(10-13) Ga4LaCa surface (P6/mmm)
functional: r2SCAN+rVV10
surface energy: 1.18 J m-2

NiBiO3 (P2_1/c)
functional: DFT-r2SCAN
theoretical density: 8.55 g/cm^3
energy above the convex hull of competing phases: 94 meV per atom
cohesive energy: 4.18 eV atom⁻¹

Ni2K3SbO6 (C2/m)
functional: r2SCAN+U
net magnetization: 0.00 μ_B/atom

AlCu2Ca (R-3m)
functional: DFT-r2SCAN
net magnetization: 0.00 μ_B/atom

ZnMoSeO6 (P21212)
functional: r2SCAN+rVV10
volume: 12.2 A^3/atom

InAu3O6 (C2/m)
functional: DFT-r2SCAN
volume: 13.8 A^3/atom

Si2Te3 (C2/m), element: Li
functional: DFT-HSE06
avg. E_bind per interstitial Li atom: 0.97 eV
average open-circuit voltage (OCV) for Li insertion: 0.97 V
volume expansion upon Li insertion: 7.2 %
ΔE vs. competing phases (Li-filled host): 209 meV per atom
calculated band gap after filling with lithium: 1.91 eV

(211) Al3Zn surface (Pm-3m)
functional: DFT-r2SCAN
surface energy: 0.96 J m-2

(010) AlCsSeS surface (P2_1/c)
functional: DFT-r2SCAN
surface energy: 0.10 J m-2

Ga2PdY (Cmcm)
functional: DFT-r2SCAN
volume: 18.3 A^3/atom

(10-11) TcZr8 surface (R32)
functional: DFT-r2SCAN
remark: perhaps lowered by a distortion
surface energy: 1.36 J m-2

TiBaO3 (Amm2)
functional: r2SCANh, of the electrons alone, at long wavelengths
optical birefringence: 0.128
refractive index n: 2.227
lab value: size of the birefringence = 0.115 (orthorhombic, single crystal, 273 K, n_a - n_b, orthorhombic axes, a polar), refractive index = 2.395 (orthorhombic, at 589 nm, least principal value)

Pt2SrSi (R-3m)
functional: phonons alone in r2SCAN, at 300 K
r2SCAN electron mean free path at 300 K: 8.0 nm

(110) Ir2CoS4 surface (Fd-3m)
functional: r2SCAN+rVV10
surface energy: 1.50 J m-2

Sr3BaCs4As4O12 (P3)
functional: DFT-HSE06
largest principal value of the lattice thermal conductivity tensor at 300 K (HSE06, phonon BTE): 0.99 W/(m·K)

MgAs2Te4 (R-3m)
functional: r2SCAN+rVV10
B_0: 36 GPa

Zr2HfN4 (Imma)
functional: DFT-r2SCAN
volume: 13.5 A^3/atom

InY3N (Pm-3m)
functional: DFT-r2SCAN
r2SCAN square-wire resistivity ρ (w = 8 nm, T = 300 K, any SOC correction included): 53.5 μΩ-cm
Drude relaxation time at 300 K (r2SCAN, with any spin-orbit correction): 20.0 fs
phonon contribution to the electrical resistivity at 77 K (Ziman formula): 3.19 μΩ-cm
ħω_p (r2SCAN, incl. any SOC correction): 3.14 eV
relative increase in electron-phonon resistivity with temperature at 300 K in r²SCAN (spin-orbit correction included, if any): 0.388 % per K
ρ_max/ρ_min over directions (r2SCAN, SOC-corrected where applicable): 1.00

Al2Be2CSe3 (P-4m2), temperature: 300
functional: Boltzmann equation in r2SCAN
mean phonon thermal conductivity at 300 K calculated with the r2SCAN functional: 50.4 W/(m·K)
lattice thermal conductivity along the least conductive direction at 300 K (BTE, r2SCAN): 36.51 W/(m·K)
lattice thermal conductivity anisotropy ratio κ_max/κ_min at 300 K (BTE, r2SCAN): 1.57
mean fractional phonon linewidth at T = 300 K from r²SCAN Boltzmann transport calculations: 0.32 %
wave-like tunneling fraction of the lattice thermal conductivity at 300 K from the Boltzmann transport equation with r2SCAN: 0.15 %

SnNa2SbI (R3m)
functional: HSE06+D3
volume: 29.8 A^3/atom

Be2MgN2 (P-3m1)
functional: DFT-r2SCAN
shear modulus of elasticity: 182 GPa
Young's modulus E: 418 GPa

Al4Cu (P4/nmm)
functional: DFT-r2SCAN
width of the photon-energy range with indefinite permittivity: 0.00 eV
chroma in the L*a*b* color space: 1
L* value: 93
a*: 1
CIELAB yellow-blue coordinate b*: 0.0
plasma energy (minimum over polarisation directions): 3.92 eV

ZnMgS2 (I-42d), temperature: 300
functional: Boltzmann equation in PET-MAD, on a structure that the potential relaxed and DFT didn't
MLIP-BTE fraction of phonon thermal conductivity arising from intermode tunneling at 300 K: 1.18 %
MLIP-BTE ratio of four-phonon to total scattering for heat-conducting modes at T = 300 K: 8.3 %
cutoff MFP giving half of the total lattice thermal conductivity at 300 K by the BTE with a machine-learned force field: 184.9 nm
phonon thermal conductivity along a at 300 K from the BTE with MLIP force constants: 16.97 W/(m·K)
MLIP-based phonon thermal conductivity in the b direction at 300 K from Boltzmann transport theory: 16.97 W/(m·K)
c-axis lattice thermal conductivity at 300 K from the Boltzmann transport equation with a machine-learned potential: 16.81 W/(m·K)

V5O4S (P6_3/mmc)
functional: DFT-r2SCAN
net magnetization: 0.00 μ_B/atom

Ba2C12HF (P-6m2)
functional: DFT-r2SCAN
formation enthalpy: -0.51 eV atom⁻¹

ilmenite-type NbLiO3
functional: r2SCANh
volume: 11.1 A^3/atom
lab value: volume = 11.26 Å³/atom (diffraction)

GaAsO4 (Cmmm)
functional: DFT-r2SCAN
calculated minimum vertical gap between the valence and conduction bands: 1.58 eV

ZrB12 (Fm-3m)
functional: isotropic Eliashberg theory in PBEsol
superconducting T_c within the isotropic approximation to Eliashberg theory: 2.7 K
lab value: superconducting temperature = 5.85 K (UB12 type (D2b))

Au6Th3Ba3Sb8 (R3)
functional: r2SCAN+rVV10
B_0: 73 GPa

In4PdRh3 (Im-3m)
functional: r2SCAN+rVV10
volume: 16.5 A^3/atom

SnPtO4 (P2/c)
functional: Boltzmann equation in the hybrid HSE06
fractional contribution of the wave-like channel to κ_ph at T = 300 K (BTE, HSE06 force constants): 0.48 %
κ_ph anisotropy ratio (max/min, 300 K, HSE06-BTE): 1.54
HSE06-BTE phonon thermal conductivity at 300 K, minimised over all directions: 32.62 W/(m·K)
mean relative phonon linewidth at 300 K (BTE, HSE06): 0.49 %
average lattice thermal conductivity at 300 K (HSE06): 40.0 W/(m·K)

luzonite-type Ga3InN4, temperature: 300
functional: DFT-r2SCAN
largest principal value of the r2SCAN BTE lattice thermal conductivity tensor at 300 K: 93.72 W/(m·K)
r2SCAN-BTE orientationally averaged lattice thermal conductivity at 300 K in the isotopically pure limit: 105.93 W/(m·K)
four-phonon contribution to the total scattering rate of heat-carrying phonons at 300 K (BTE, r2SCAN): 5.0 %
phonon MFP at 50% of cumulative κ_L at 300 K from the Boltzmann transport equation with r2SCAN: 237.1 nm
κ_lat along the a axis at 300 K from the phonon Boltzmann equation in r2SCAN: 93.72 W/(m·K)
κ_lat,b (300 K, BTE, r2SCAN): 93.72 W/(m·K)
lab value: In0.25Ga0.75N (alloy, P63mc): thermal conductivity = 2.8 W/(m K) (film, 608 nm, 295 K, time-domain thermoreflectance)